Simulation summary

According to SevenNet-0 (machine-learned potential), ordered Na₀.₅Rb₀.₅BiO₂ (C2) has an atomic volume of 22 Å³ per atom.
When LaAlGe (I41md) is measured, the volume is 23.23 Å³/atom (diffraction). According to HSE06, LaAlGe (P-6m2) has an atomic volume of 23 Å³ per atom.
According to r²SCAN, O₆PbSnTi₂ (P4mm) has an atomic volume of 13 Å³ per atom.
According to r2SCAN+D3(BJ)+SOC, Br₂Ca₃ISb (P4/mmm) has an atomic volume of 33 Å³ per atom.
At the optB88-vdW level, MoPt₃ (P4/mmm) shows an atomic volume of 16 Å³ per atom.
At the PBEsol level, Y2Ir2Ga (Immm) shows an atomic volume of 20 Å³ per atom.
According to PET-OMat-S (machine-learned potential), zinc-blende Si₀.₅Ge₀.₅ (+2.25% [110] uniaxial strain) has an atomic volume of 22 Å³ per atom.
At the PBEsol level, AlGaN₃Sc (I4mm) (pressurized to 16 GPa) shows an atomic volume of 9 Å³ per atom.
At the Stillinger-Weber (force field) level, ordered Cd₀.₅Hg₀.₅Te (P-4m2) ((1+1) SL) shows an atomic volume of 34 Å³ per atom.
According to r²SCAN, AgO₂Sr (P4/mmm) has an atomic volume of 15 Å³ per atom.
According to SevenNet-0 (machine-learned potential), NiAg2Zn3 (P4/mmm) has an atomic volume of 15 Å³ per atom.
At the OFR2 level, AlAuNb (I4mm) shows an atomic volume of 16 Å³ per atom.
According to PBEsol, GeSi₄Sn (Cm) (remark: doubtful: it relaxed to a cell whose proportions differ from the given one's by over 8%) has an atomic volume of 22 Å³ per atom.
At the HSE06 level, ScSn₂Y (Amm2) shows an atomic volume of 26 Å³ per atom.
According to HSE06, AlBGaInP₄ (Pm) has an atomic volume of 19 Å³ per atom.
At the PBEsol level, sodium orthotantalate (C2/m) shows an atomic volume of 12 Å³ per atom.
At the MS-PBEl level, AuLiZr₂ (P4/mmm) shows an atomic volume of 19 Å³ per atom.
At the rev-vdW-DF2 level, N₃NbTi₂ (Immm) shows an atomic volume of 10 Å³ per atom.
According to LDA, ordered Mg₀.₂₅Zn₁.₇₅Si (P-43m) has an atomic volume of 16 Å³ per atom.
Experimentally, YSeF (Pnma) has a volume of 21.28 Å³/atom (diffraction). According to HSE06+D3(BJ), YSeF (P-6m2) has an atomic volume of 18 Å³ per atom.
At the r²SCAN level, ordered Cd₀.₇₅Hg₀.₂₅S₀.₂₅Te₀.₇₅ (P3m1) shows an atomic volume of 33 Å³ per atom.
At the r²SCAN level, Ca2ScWS3O3 (P1) shows an atomic volume of 17 Å³ per atom.
According to TM, Sc2PSb (P4/mmm) has an atomic volume of 22 Å³ per atom.
According to r²SCAN, HfLuNZr₂ (P4/mmm) has an atomic volume of 19 Å³ per atom.
At the BEEF-vdW level, Ti2NbMoN2 (P4mm) shows an atomic volume of 13 Å³ per atom.
At the HSE06 level, Hf2SnSb3 (P-4m2) shows an atomic volume of 24 Å³ per atom.
At the r2SCAN+D3(BJ) level, Sb₄Se₃ (R-3m) shows an atomic volume of 28 Å³ per atom.
According to PBEsol, CuHf₄Zn (P4/mmm) has an atomic volume of 19 Å³ per atom.
At the PBEsol level, ordered Al₀.₅Ga₀.₅As₀.₇₅Sb₀.₂₅ (Amm2) shows an atomic volume of 24 Å³ per atom.
At the r2SCAN+D3(BJ) level, S₄Se₂Ti₃ (C2/m) (pressurized to 1 GPa) shows an atomic volume of 20 Å³ per atom.
According to PBEsol+D3(BJ), CsCu3S2 (P-3m1) has an atomic volume of 24 Å³ per atom.
Measurements on RbS2Y (R-3m) find a volume of 26.95 Å³/atom (302 K, diffraction). At the r²SCAN level, RbS₂Y (P6₃/mmc) shows an atomic volume of 27 Å³ per atom.